First-principles data

* TiZr₂HfN₄ (space group P4/mmm): DFT (PBEsol) volume 11.2 Å³/atom
* PbLaTe₂ (space group P4/mmm): DFT (LDA) volume 32.6 Å³/atom
* Ga4As3Sb (space group P3m1): GFN1-xTB (tight binding) volume 25.3 Å³/atom
* CuRuTa₂ (space group I4/mmm): AM05 volume 14.9 Å³/atom
* Al₂GaAs₃ (space group P3m1): PBE+D3(BJ) volume 22.8 Å³/atom
* zinc-blende BP (space group F-43m), at 20 GPa: PET-MAD-S 1.6 (machine-learned potential) volume 10.6 Å³/atom; vs experiment: BP (F-43m) at ambient pressure: volume = 11.77 Å³/atom (diffraction)
* LaI3 (space group Fm-3m): DFT (LDA) volume 31.8 Å³/atom
* NiAl (space group R3̄m): EAM (force field) (remark: doubtful: it relaxed to a cell whose proportions differ from the given one's by over 8%) volume 13.8 Å³/atom; vs experiment: NiAl (Pm-3m): volume = 11.96 Å³/atom (diffraction)
* hexagonal diamond Si (space group P6₃/mmc): PET-MAD-S 1.6 (machine-learned potential) volume 20.2 Å³/atom; vs experiment: Si (Fd-3m): volume = 20.02 Å³/atom (diffraction)
* full-Heusler PbPd₂Y: PET-OMAD-S (machine-learned potential) volume 19.5 Å³/atom; vs experiment: volume = 19.46 Å³/atom (diffraction)
* Ga₂Al (space group Fm3̄m): DFT (r2SCAN) volume 19.3 Å³/atom
* MoCu (space group P4/mmm): DFT (r2SCAN) volume 13.6 Å³/atom
* Pd (space group Fm3̄m): rVV10 volume 15.8 Å³/atom; vs experiment: volume = 14.75 Å³/atom (diffraction)
* AlB₂N₃ (space group Cmc2₁): DFT (PBEsol) volume 7.2 Å³/atom
* hexagonal NbB₂, at 6 GPa: DFT (PBEsol) volume 8.9 Å³/atom
* Pd₂CaAs₂ (space group I4/mmm): PET-OMat-S (machine-learned potential) volume 19.5 Å³/atom
* Ca₂PI (space group R3̄m): PET-OMat-S (machine-learned potential) volume 30.0 Å³/atom; vs experiment: volume = 29.75 Å³/atom (diffraction)
* antifluorite Na2Se (space group Fm-3m), +1.5% uniaxial strain along [001]: DFT (PBEsol) volume 26.1 Å³/atom; vs experiment: unstrained Na2Se (Fm-3m): volume = 26.31 Å³/atom (diffraction)
* half-Heusler NiScSb, +1% biaxial strain in the (111) plane: DFT (PBEsol) volume 18.6 Å³/atom
* Be₄SeS₃ (space group P4̄3m): DFT (PBEsol) volume 14.8 Å³/atom
* delafossite GaCuO₂, at 20 GPa: DFT (PBEsol) volume 9.9 Å³/atom; vs experiment: GaCuO2 (R-3m) at ambient pressure: volume = 11.32 Å³/atom (diffraction)
* fluorite-type Ga₂Pt (space group Fm3̄m): DFT (PBEsol) volume 17.3 Å³/atom; vs experiment: volume = 17.21 Å³/atom (diffraction)
* NbTaN₂ (space group P6̄m2): MACE-MPA-0 (machine-learned potential) volume 10.9 Å³/atom
* In₄P₃As (space group R3m): PET-OMAD-S (machine-learned potential) volume 26.1 Å³/atom